DFT results

hafnium silicon telluride (P4/nmm)
functional: HSE06+D3
ρ_calc: 9.16 g/cm³
expt.: density = 8.47 g/cm³ (calculated from lattice parameters)

ordered Ge₀.₅Si₀.₅F₄ (I4₁/a)
functional: HSE06 hybrid DFT
calculated energy band gap: 8.66 eV

rhombohedral trinickel disulphide
functional: DFT (PBEsol)
formation energy from the elements: -0.46 eV per atom
expt.: formation enthalpy = -216.3 kJ/mol, or -0.4484 eV/atom (heazlewoodite, 298.15 K)

CmAsTe (I4/mmm)
functional: r2SCAN+rVV10
incompressibility: 68 GPa

iron(II) orthophosphate (P2₁/c)
functional: HSE06 hybrid DFT
largest atomic magnetic moment: 3.43 Bohr magnetons
μ_0M_s: 0.00 T
energy of the lowest non-ferromagnetic order relative to the ferromagnetic state: -6 meV per magnetic atom

cesium tetraiodogallate (I4̄)
functional: G0W0 with spin-orbit coupling
calculated energy band gap: 4.43 eV

FeAl₂BO₆ (Pmn2₁)
functional: r2SCAN+U
magnetization M: 0.00 μB/atom

Na₂GeN₂ (C2/c)
functional: HSE06 hybrid DFT
calculated direct gap Eg^dir: 3.00 eV

CsV₃Bi₄Sb (P6/mmm)
functional: the learned potential PET-OMATPES, at its own relaxed structure and not DFT's
MLIP-relaxed volume: 30.52 Å³/atom
MLFF formation energy at the MLFF-optimized geometry: -0.217 eV per atom
energy above hull after MLIP-only relaxation: 35 meV atom⁻¹

YFeNi4 (Cmmm)
functional: DFT (PBEsol)
ρ_calc: 7.91 g/cm³
Fermi-level density of states: 0.64 per eV per atom

GdNi4Si (Cmmm)
functional: r2SCAN meta-GGA
remark: the magnetic order is undecided
magnetization M: 1.18 μB/atom
expt.: saturation moment per atom = 1.2 μB (powder, 5 K, magnetisation in 50 kOe)

Pu3Pb (Pm-3m)
functional: r2SCAN meta-GGA
formation energy from the elements: -0.47 eV per atom

LiFe₃C (Pm3̄m)
functional: DFT (PBE)
ρ_calc: 5.78 g/cm³
energy above the lowest-energy combination of other phases: 100 meV atom⁻¹
cohesive energy (E_coh): 4.74 eV per atom
Fermi-level density of states: 0.74 per eV per atom

Cs₆Cu₃Cl₁₀ (P1)
functional: r2SCAN+rVV10
remark: the magnetic order is undecided
largest atomic magnetic moment: 0.33 Bohr magnetons
μ_0M_s: 0.02 T
modulus of the electron spin polarization P(EF): 100 %
energy of the lowest non-ferromagnetic order relative to the ferromagnetic state: 0.0 meV per magnetic atom

disodium ditungstate (Cm)
functional: r2SCAN+U
magnetization M: 0.00 μB/atom

RbLiSe (P4/nmm)
functional: DFT (PBE)
formation energy from the elements: -1.19 eV per atom